DFT results

HSE06+D3 predicts that monoclinic ZrTiS$_4$ [P2/m] (-3% biaxial strain in the (100) plane) has a volume of 20.2 Å³/atom.

vdW-DF3-opt2 predicts that Cu4Pb4TeSSe4 [P-1] has a volume of 23.1 Å³/atom.

r²SCAN gives cubic CaY$_2$O$_4$ [Fd$\bar{3}$m] a volume of 15.8 Å³/atom.

PBEsol predicts that CeBiTe [P4/nmm] (-1.5% biaxial strain in the (100) plane) has a volume of 29.2 Å³/atom.

PBEsol predicts that y-Y$_2$Si$_2$O$_7$ (-2% biaxial strain in the (001) plane) has a volume of 12.4 Å³/atom. Measurements on unstrained Y2Si2O7 (P21/m) find a volume of 12.79 Å³/atom (diffraction).

PET-OMAD-S (machine-learned potential) gives tetragonal Ru$_4$CuAl$_5$ [P4/mmm] (+3% uniaxial strain along [100]) a volume of 13.2 Å³/atom.

PBEsol gives Pb3GeO8 [P2] (-3% biaxial strain in the (001) plane) a volume of 12.2 Å³/atom.

r²SCAN gives tetragonal WPt$_3$ [P4/mmm] a volume of 15.4 Å³/atom.

r2SCAN+D4 gives C6H8N2O2 [P21/c] a volume of 8.5 Å³/atom. Measurements on it find a volume of 9.13 Å³/atom (100 K, diffraction).

AM05 predicts that orthorhombic InGa$_3$AsP$_3$ [Amm2] has a volume of 22.4 Å³/atom.

rev-vdW-DF2 predicts that trigonal Zr$_2$PtS$_6$ [P$\bar{3}$1m] (+1% biaxial strain in the (0001) plane) has a volume of 21.9 Å³/atom.

HSE06+D3 gives trigonal GaSF [P3m1] a volume of 19.5 Å³/atom.